{"formula": "Ti2Cd2N", "sg": "P-3m1", "xc": "DFT-r2SCAN", "volume [Å³ per atom]": 15.5}
{"formula": "Li2ZrTeO6", "sg": "R3", "xc": "DFT-r2SCAN", "volume [Å³ per atom]": 10.7, "lab value": "volume 10.69 Å³/atom (diffraction)"}
{"formula": "RbAcTiO4", "sg": "P21/c", "xc": "DFT-r2SCAN", "volume [Å³ per atom]": 16.8}
{"formula": "ThNTe", "sg": "I4/mmm", "case": "NM calculation", "xc": "r²SCAN+rVV10", "volume [Å³ per atom]": 24.8}
{"formula": "Bi3InO6", "sg": "Ia-3", "xc": "DFT-r2SCAN", "volume [Å³ per atom]": 16.3}
{"formula": "BaIrP", "sg": "P4/nmm", "xc": "DFT-r2SCAN", "volume [Å³ per atom]": 26.9}
{"formula": "MoCoNi2", "sg": "I4/mmm", "xc": "DFT-r2SCAN", "volume [Å³ per atom]": 11.6}
{"formula": "K2Ag2Mg3Br10", "sg": "C2/m", "xc": "r²SCAN+rVV10", "volume [Å³ per atom]": 26.5}
{"formula": "ThO2", "sg": "Pnma", "xc": "DFT-HSE06", "volume [Å³ per atom]": 13.6, "lab value": "ThO2 (Fm-3m): volume 14.57 Å³/atom (diffraction)"}
{"formula": "PbMgCl6", "sg": "R3", "xc": "r²SCAN+rVV10", "volume [Å³ per atom]": 26.0}
{"formula": "LaInSi", "sg": "Imma", "xc": "DFT-r2SCAN", "volume [Å³ per atom]": 25.3}
{"formula": "LiLaNH", "sg": "P3m1", "xc": "DFT-r2SCAN", "volume [Å³ per atom]": 16.5}